## In4SeS3 [P1], +1.5% biaxial strain in the (001) plane
PBEsol+D3 results
remark: doubtful
CBM effective mass: 0.27 m₀

## fluorite-type HgF2
GGA-PBE results
polycrystalline shear modulus in the Voigt-Reuss-Hill approximation: 9.05 GPa
polycrystalline Young's modulus (Hill): 26.22 GPa
elastic stiffness coefficient c11: 133.6 GPa
elastic stiffness coefficient c12: 61.82 GPa
elastic stiffness coefficient c44: 1.69 GPa

## Bi2Pd [I4/mmm]
PBE+D3(BJ) results
θ_D^el: 158.6 K
experiment: Debye temperature 136 K (calorimetric, low-temperature specific heat)

## CaAu2ZrSn2 [R3m]
GGA-PBE results
cell volume per atom: 25 Å³ per atom

## TiMoS4 [P-6m2]
rev-vdW-DF2 results
remark: doubtful
mean density of states in a window of roughly ±0.2 eV centred on E_F: 0.193 states/eV per atom

## LiOs2CuO6 [R32]
AM05 results
formation energy from the elements: -1.1 eV/atom

## rock-salt BaSe [Fm-3m], +1.6% biaxial strain in the (001) plane
rev-vdW-DF2 results
computed energy band gap: 1.8 eV
experiment: unstrained BaSe (Fm-3m): band gap 3.6 eV

## CoBr2, sheet
HSE results
highest spin magnetic moment among all atomic sites: 2.621 μB

## Ti3CuAl2 [P2/m]
EAM (force field) results
cell volume per atom: 16 Å³ per atom

## Ga2PAs [P3m1], +1.6% biaxial strain in the (0001) plane
GGA-PBE results
computed direct band gap: 0.673 eV
experiment: GaP0.5As0.5 (alloy, F-43m): smallest direct gap 2.04 eV (polycrystal, 1e+17 carriers per cm³, 300 K, electroreflectance)

## NiAs-type TiAs
GGA-PBE results
D_calc: 5.738 g/cm3
mean distance to the closest neighbouring atom: 2.610 Å
cell length a: 3.661 Å
lattice parameter c: 6.123 Å
average Ti-site bond length (8 nearest neighbors): 2.723 Å
experiment: a = 3.64, c = 6.15 Å (β, NiAs type)

## Ni6MoSi6 [P6/mmm], +2.4% biaxial strain in the (0001) plane
GGA-PBE results
out-of-plane strain ε_⊥ for the (0001) orientation: -1.184 %

## tetragonal BaFe2As2 [I4/mmm], +1.2% biaxial strain in the (001) plane
MACE-MPA-0 (machine-learned potential) results
cell volume per atom: 20 Å³ per atom
experiment: unstrained BaFe2As2 (I4/mmm): volume 20.43 Å³/atom (293 K, diffraction)

## LaPt2Si [R-3m], +2% uniaxial strain along [11-20]
GGA-PBE results
computed energy band gap: 0.0 eV

## CsRb2CoF5 [P4/mbm]
PBE+U results
cell length a: 7.697 Å
lattice parameter c: 6.503 Å

## Pb4TeSe3 [Pm-3m], -2.4% uniaxial strain along [111]
GGA-PBE results
cell volume per atom: 32 Å³ per atom

## In3GaAl4O12 [R3], at 5 GPa
r2SCAN+rVV10 results
computed energy band gap: 3.5 eV

## ZrTi2N2O [I4mm]
RPBE results
computed energy band gap: 0.0 eV

## BaSrZr2O6 [R3m]
rigid-ion Morse (force field) results
remark: doubtful
lowest zone-center optical phonon frequency (negative if imaginary): -67.95 cm⁻¹

## SnPbSeTe [R3m]
rev-vdW-DF2 results
cell volume per atom: 31 Å³ per atom

## calcite-type AlBO3 [R-3c]
GGA-PBE results
static relative permittivity: 9

## rock-salt BaS, +1.5% biaxial strain in the (001) plane
r²SCAN results
harmonic mean of the directional hole effective masses: 0.612 m₀

## Ba2FeNbO6 [P4/mmm], +2% uniaxial strain along [100]
GGA-PBEsol results
remark: not the ground state
mean density of states in a window of roughly ±0.2 eV centred on E_F: 0.272 states/eV per atom
DOS spin polarization near E_F: -38.74 %
highest spin magnetic moment among all atomic sites: 3.325 μB
strain energy E_s: 3.706 meV/atom
uniaxial stress σ (positive in tension): 4.594 GPa

## Zr2HfSe6 [I4/mmm], at 6 GPa
r²SCAN results
cell length a: 4.554 Å
lattice parameter c: 19.31 Å
D_calc: 6.922 g/cm3
mean distance to the closest neighbouring atom: 2.783 Å
average Se-site bond length (4 nearest neighbors): 2.788 Å